First-principles data

| Compound | Space group | Case | Functional | Remark | Result | measured |
|---|---|---|---|---|---|---|
| Cd<sub>6</sub>SSe<sub>5</sub> | P3m1, No. 156 | neutral cadmium monovacancy (site 6 of 6), calculated in a cell of 36 atoms | PBE+D3 | doubtful | M<sub>tot</sub> per cell 0.312 μB; maximum spin magnetic moment on a single atom 0.054 μB | - |
| BiSbI<sub>6</sub> | P312, No. 149 | 2D form, 2L | r2SCAN+D3(BJ) | - | avg. NN distance r<sub>NN</sub> 3.041 Å; thickness between the outermost atoms 10.63 Å; mean interlayer distance 7.043 Å | - |
| Ca<sub>3</sub>PbF<sub>8</sub> | Cmmm, No. 65 | sulfur substituting for fluorine (next to 3 Ca, 6 F and 1 Pb), 1 out of 16 | GGA-PBE | - | ΔE<sub>sub</sub> 6.14 eV | - |
| MnAu<sub>2</sub>Al | Fm-3m, No. 225 | (1 1 0) face, 9.0-Å-thick slab | GGA-PBE | - | average DOS within approximately ±0.2 eV of the Fermi level 0.465 states/eV per atom; spin polarization ratio near the Fermi energy -27.46 %; maximum spin magnetic moment on a single atom 3.958 μB | - |
| Hf<sub>2</sub>SnSiO<sub>8</sub> | I-4m2, No. 119 | neutral hafnium monovacancy (8-fold site), 24-site supercell, all Δμ = 0 relative to the elemental phases | optB88-vdW | - | ΔE<sub>f</sub> 18.36 eV | - |
| 2H-aluminum phosphide | - | (10-10) face, 10.0-Å-thick slab | PBE+D3(BJ) | doubtful: it includes the strain energy of another functional's geometry | E<sub>surf</sub> 1.07 J m⁻² | - |
| white tin (tin) | - | (1 1 0) face, 4.2-Å-thick slab | LDA (VWN) | - | calculated E<sub>g</sub> 0.00 eV | bulk Sn (I41/amd): band gap = 0 eV (a metal, no gap) |
| In<sub>2</sub>Ga<sub>3</sub>AlSb<sub>6</sub> | P3m1, No. 156 | neutral gallium monovacancy (site 2 of 3), calculated in a cell of 36 atoms | GGA-PBE | - | maximum spin magnetic moment on a single atom 0.070 μB | - |